Calculations on ordered AlAs0.75P0.25 in P-43m with GW (G₀W₀@PBEsol) yield a calculated band gap of 1.87 eV.
Calculations on wurtzite GaN in P63mc with PBE yield a mean electronic relative permittivity of 6.021 and a long-wavelength refractive index (mean over directions) of 2.454. In the lab, GaN (P63mc) shows an electronic permittivity of 5.35 (wurtzite, high-frequency) and a refractive index of 2.33.
Calculations on a sheet of ScCl3 in R-3 (1 layer) with vdW-DF-C09 yield a mean electron effective mass of 2.30 m_e.
With PBE, we obtain for Ta4C3Si in P63/mmc a density of states within about 0.4 eV of the Fermi level of 0.363 states/eV per atom.
Calculations on the (0 1 0) Al2GeSiO7 surface in Cm (11.8 Å slab) with PBE+D3(BJ) (remark: doubtful: it includes the strain energy of another functional's geometry) yield a surface energy of 1.86 J/m2.
Calculations on the (11-20) K4ZnP2 surface in R-3m (8.5 Å slab) with PBE+D3 yield a calculated band gap of 0.24 eV.
With CHGNet 0.3.0+D3(BJ) (machine-learned potential), we obtain for tellurobismuthite (Bi2Te3) a volume of 33.5 Å³/atom. In the lab, it shows a volume of 33.87 Å³/atom (diffraction).
With r2SCAN+rVV10, we obtain for ordered Cd0.5Zn0.5S0.5Se0.5 in P3m1 a volume of 23.6 Å³/atom.
Calculations on wurtzite InN with HSE06 yield a calculated smallest direct gap of 0.709 eV. In experiments on it, the band gap is 0.7 eV (photoluminescence).
Calculations on ordered EuSe0.75S0.25 in Pm-3m with PW91 yield a calculated band gap of 0.00 eV.
Calculations on MnFePtNi9 in Amm2 with LDA yield a net magnetic moment of 0.91 μB/atom.
With r2SCAN+rVV10, we obtain for VCo2Al in Fm-3m (remark: doubtful: the average over energy may be far from the value at the Fermi level itself, and can even change the other way) a spin polarisation near the Fermi level of 88.67 %.